At the r2SCANh level, DyTlSe$_{2}$ (R$\bar{3}$m) (remark: 4f levels left out) shows a calculated minimum direct band gap of 2.84 eV and a calculated SOC-corrected band gap of 1.85 eV. At the HSE06 hybrid DFT level, W$_{12}$NbSc$_{7}$O$_{48}$ (P1) shows a calculated minimum direct band gap of 1.14 eV. According to HSE06 hybrid DFT, Na3ErBr6 (P21/c) (remark: 4f levels left out) has a calculated minimum direct band gap of 5.58 eV and a calculated SOC-corrected band gap of 5.39 eV. At the HSE06 hybrid DFT level, In$_{6}$Sr$_{4}$O$_{13}$ (Iba2) shows a calculated minimum direct band gap of 1.85 eV, a density ρ of 6.06 g/cc and an energy relative to competing phases of 78 meV per atom. According to HSE06 hybrid DFT, ordered Ga$_{0.75}$Al$_{0.25}$Sb (P$\bar{4}$3m) has a calculated minimum direct band gap of 1.09 eV and a calculated SOC-corrected band gap of 0.82 eV. According to HSE06 hybrid DFT, BaTe$_{2}$O$_{6}$ (Cmcm) has a calculated minimum direct band gap of 3.98 eV. According to HSE06 hybrid DFT, HgBeTe₂ (I4̄2d, tetragonal) has a calculated minimum direct band gap of 1.91 eV. According to HSE06 hybrid DFT, ordered MgSe$_{0.2}$S$_{0.8}$ (I4/mmm) has a calculated minimum direct band gap of 3.67 eV, a calculated SOC-corrected band gap of 3.44 eV, a density ρ of 3.01 g/cc and an energy relative to competing phases of 14 meV per atom. According to HSE06 hybrid DFT, TiNbSbO6 (P21/c) has a calculated minimum direct band gap of 3.42 eV and a calculated SOC-corrected band gap of 3.42 eV. According to HSE06 hybrid DFT, Ti$_{2}$ZrCaO$_{7}$ (P$\bar{1}$) has a calculated minimum direct band gap of 4.77 eV, a calculated SOC-corrected band gap of 4.71 eV, a density ρ of 4.47 g/cc and an energy relative to competing phases of -4 meV per atom. At the r2SCAN+rVV10 level, SnBeSb$_{2}$ (I$\bar{4}$2d) shows a calculated minimum direct band gap of 0.45 eV. At the HSE06 hybrid DFT level, Rb3TaO4 (I-42m) shows a calculated minimum direct band gap of 4.98 eV. According to HSE06 hybrid DFT, Tl$_{4}$As$_{2}$S$_{5}$ (Cm) has a calculated minimum direct band gap of 1.92 eV. At the r2SCAN meta-GGA level, double perovskite MnCoY$_{2}$O$_{6}$ shows a calculated minimum direct band gap of 1.39 eV. According to HSE06 hybrid DFT, NbCuO$_{3}$ (C2/m) has a calculated minimum direct band gap of 2.26 eV. In experiments on NbCuO3 (C2/m), the smallest direct gap is 2.09 eV (powder, diffuse reflectance). According to HSE06 hybrid DFT, Ti$_{2}$Pr$_{2}$O$_{5}$S$_{2}$ (I4/mmm) (remark: 4f levels left out) has a calculated minimum direct band gap of 2.06 eV and a calculated SOC-corrected band gap of 1.98 eV.